At the HISS level, AlAu$_{3}$ (No. 71) shows a volume of 16.7 Å³/atom.
According to DFT-LDA, molybdenum diphosphide (No. 12) has a volume of 14.1 Å³/atom.
At the DFT-LDA level, Ti$_{6}$Si$_{2}$C (No. 189) shows a volume of 13.5 Å³/atom.
At the DFT (PBEsol) level, ordered LaP$_{0.25}$As$_{0.25}$Sb$_{0.5}$ (No. 10) (under uniaxial strain of +1% in the [001] direction) shows a volume of 30.5 Å³/atom.
At the r2SCAN-L level, GaAl$_{2}$B$_{6}$ (No. 166) shows a volume of 8.8 Å³/atom.
According to r2SCAN meta-GGA, ordered Cd$_{0.6}$Hg$_{0.4}$Te (No. 119) has a volume of 35.4 Å³/atom.
At the HISS level, AuCd2InSe4 (Cm) shows a volume of 28.0 Å³/atom.
At the PET-OMAD-S (machine-learned potential) level, MgLuNO (No. 123) (+2% biaxial strain parallel to (110)) shows a volume of 11.9 Å³/atom.
At the r2SCAN meta-GGA level, Sr2CuInO3S (P4/nmm) (+0.8% biaxial strain in the (001) plane) shows a volume of 16.4 Å³/atom.
According to optB88-vdW, ordered Mg$_{0.25}$Hg$_{0.5}$Zn$_{0.25}$S (No. 160) has a volume of 24.0 Å³/atom.
At the DFT-LDA level, γ-gallium selenide (No. 160) (under uniaxial strain of +1.6% in the [11$\bar{2}$0] direction) shows a volume of 23.6 Å³/atom. In the lab, unstrained GaSe (P63/mmc) shows a volume of 24.13 Å³/atom (diffraction).
At the HSE06 hybrid DFT level, monoclinic tungsten diphosphide (under uniaxial strain of -3% in the [100] direction) shows a volume of 14.2 Å³/atom. Experimentally, unstrained WP2 (C2/m) has a volume of 14.60 Å³/atom (diffraction).
According to AM05, Cu$_{2}$BaO$_{2}$ (No. 141) has a volume of 16.3 Å³/atom. When it is measured, the volume is 16.48 Å³/atom (diffraction).
At the r2SCAN meta-GGA level, ordered Al$_{0.75}$Ga$_{0.25}$N (No. 186) shows a volume of 10.6 Å³/atom.
According to PET-OMat-S (machine-learned potential), IrLa (No. 194) has a volume of 25.4 Å³/atom.
At the r2SCAN meta-GGA level, MgLa2HfO6 (R-3) shows a volume of 13.1 Å³/atom.
At the r2SCAN meta-GGA level, CuBaBSe$_{3}$ (No. 12) (at p = 6 GPa) shows a volume of 21.5 Å³/atom.
At the PET-OMAD-S (machine-learned potential) level, AuRbS (No. 63) shows a volume of 29.4 Å³/atom. As measured, it has a volume of 29.63 Å³/atom (diffraction).
At the AM05 level, ZnIr$_{2}$V (No. 123) (+1% biaxial strain parallel to (001)) shows a volume of 13.5 Å³/atom.
At the rev-vdW-DF2 level, ordered Hg$_{0.75}$Zn$_{0.25}$Se$_{0.25}$Te$_{0.75}$ (No. 25) (+2.4% biaxial strain parallel to (001)) shows a volume of 33.8 Å³/atom.
According to r2SCAN+SOC, ordered Rb$_{0.5}$K$_{0.5}$SbS$_{2}$ (No. 5) (+0.8% biaxial strain parallel to (001)) has a volume of 32.0 Å³/atom.
At the HSEsol+SOC level, Ta2NiAl3 (P63/mmc) shows a volume of 14.3 Å³/atom.
According to B1WC, ZnBa$_{2}$SeO$_{6}$ (No. 225) has a volume of 12.3 Å³/atom.
According to r2SCAN meta-GGA, TaTl$_{2}$CsO$_{4}$ (No. 8) has a volume of 23.2 Å³/atom.